Calculated properties

rhombohedral Ba₃V₂O₈ [R3̄m]
functional: DD-r2SCANH
computed max. energy gap near EF: 6.671 eV
computed occupied-unoccupied gap: 6.671 eV
measured: band gap = 3.57 eV (powder, UV-vis diffuse reflectance)

chalcopyrite CuBSe₂, Fe substitutional on B, 1 out of 10
functional: GW (G₀W₀@r2SCAN)
remark: doubtful
computed max. energy gap near EF: 1.327 eV
computed occupied-unoccupied gap: 1.327 eV

triclinic Y₃CuSnSeS₆ [P1], dopants on nearby sites
functional: AM05
computed max. energy gap near EF: 1.520 eV
computed occupied-unoccupied gap: 1.520 eV

C40 CrSi₂ [P6₂22], Nb substitutional on Si, 1 out of 18
functional: HSE06
computed max. energy gap near EF: 0.353 eV
computed occupied-unoccupied gap: 0.000 eV
measured: undoped CrSi2 (C40 hexagonal, P6222): band gap = 0.35 eV (indirect)

tetragonal Sr₅Bi₂O₂ [P4/mmm], Ca substitutional on Sr (14-fold site), 1 out of 20
functional: PBEsol+D3
computed max. energy gap near EF: 0.610 eV
computed occupied-unoccupied gap: 0.610 eV

A-type Y₂O₃ [P3̄m1], Rh substitutional on Y, 1 out of 12
functional: PBEsol
computed max. energy gap near EF: 1.823 eV
computed occupied-unoccupied gap: 1.823 eV
measured: undoped Y2O3 (Ia-3): band gap = 5.6 eV (approximate value)

α-Al₂O₃, Fe substitutional on Al, 1 out of 16
functional: HSE06
remark: doubtful: two programs disagree under PBEsol
computed max. energy gap near EF: 4.110 eV
computed occupied-unoccupied gap: 4.110 eV
total magnetic moment per cell: 5 μB
highest spin magnetic moment among all atomic sites: 4.212 μB
measured: undoped Al2O3 (α (sapphire), R-3c): band gap = 8.8 eV

orthorhombic InGaAl₂N₄ [Amm2], neutral In-on-Ga antisite defect, 32-atom simulation cell
functional: HSE06
computed max. energy gap near EF: 2.842 eV
computed occupied-unoccupied gap: 2.842 eV

chalcopyrite AgGaS₂, Bi substitutional on Ag, Bi doping level: 25%
functional: LDA
remark: doubtful: the moment doesn't fit the electron count, so bands are partly filled on this k-mesh
computed max. energy gap near EF: 0.629 eV
computed occupied-unoccupied gap: 0.000 eV
measured: undoped AgGaS2 (chalcopyrite, I-42d): band gap = 2.73 eV (300 K)

trigonal InAl₅Sb₆ [P3m1], neutral native Al interstitial, 48-atom simulation cell
functional: PBEsol
computed max. energy gap near EF: 0.211 eV
computed occupied-unoccupied gap: 0.000 eV

monoclinic Ag₂In₂STe₃ [C2]
functional: HSE06
computed max. energy gap near EF: 1.046 eV
computed occupied-unoccupied gap: 1.046 eV

orthorhombic P₄N₆O [Pnnm], Se substitutional on N (3-fold site), 1 out of 24
functional: r2SCAN+rVV10
computed max. energy gap near EF: 1.989 eV
computed occupied-unoccupied gap: 0.213 eV

monoclinic In₂Si₂O₇ [C2/m], S substitutional on O (site 3 of 3), 1 out of 28
functional: HSE06
computed max. energy gap near EF: 3.708 eV
computed occupied-unoccupied gap: 3.708 eV

chalcopyrite AgAlS₂ [I4̄2d], Bi substitutional on S, 1 out of 16
functional: HSE06
remark: doubtful
computed max. energy gap near EF: 0.918 eV
measured: undoped AgAlS2 (I-42d): band gap = 3.13 eV (single crystal, room-temperature gap)

rhombohedral RbRuCl₆ [R3̄m], O substitutional on Cl, 1 out of 24
functional: DD-r2SCANH
computed max. energy gap near EF: 1.457 eV
computed occupied-unoccupied gap: 1.457 eV
total magnetic moment per cell: 3 μB
highest spin magnetic moment among all atomic sites: 2.057 μB

ilmenite-type MgGeO₃, Na substitutional on Mg, 1 out of 8
functional: HSE06
computed max. energy gap near EF: 5.429 eV
computed occupied-unoccupied gap: 0.000 eV
total magnetic moment per cell: 1 μB
highest spin magnetic moment among all atomic sites: 0.148 μB
measured: undoped MgGeO3 (Pbca): optical gap = 5.68 eV (polycrystal, 295 K, diffuse reflectance)

yavapaiite-type BaZrP₂O₈, neutral native O interstitial, 36-atom simulation cell
functional: DD-r2SCANH
computed max. energy gap near EF: 7.293 eV
computed occupied-unoccupied gap: 7.293 eV

SrH2O2 [Pnma], Pb substituting for Sr, 1 in 8
functional: rSCAN
computed max. energy gap near EF: 4.286 eV
computed occupied-unoccupied gap: 4.286 eV

Mg3Zn4Se7 [R3m], neutral Zn vacancy (site 4 of 4), 42-atom cell
functional: PBEsol
remark: doubtful
computed max. energy gap near EF: 1.214 eV

ZrFe2Si [Fm-3m]
functional: SOGGA11-X
computed max. energy gap near EF: 4.352 eV
computed occupied-unoccupied gap: 4.352 eV

monoclinic Li₃TaO₄ [P2/c]
functional: r2SCAN
computed max. energy gap near EF: 4.987 eV
computed occupied-unoccupied gap: 4.987 eV
measured: Li3TaO4 (alloy, Fm-3m): band gap = 4.65 eV

wurtzstannite Cu₂ZnSnS₄, Si substitutional on Sn, 1 out of 4
functional: HSE06
computed max. energy gap near EF: 1.573 eV
computed occupied-unoccupied gap: 1.573 eV

β-HgS [F4̄3m], Ge substitutional on Hg, 1 out of 16
functional: HSE06
computed max. energy gap near EF: 0.685 eV
computed occupied-unoccupied gap: 0.685 eV
measured: HgS (F-43m): optical gap = 0.54 eV (film, absorption edge from transmission and reflection)

monoclinic Rb₂PdHg₂Cl₈ [C2/m], neutral Pd-on-Hg antisite defect, 26-atom simulation cell
functional: PBEsol
computed max. energy gap near EF: 1.483 eV
computed occupied-unoccupied gap: 1.483 eV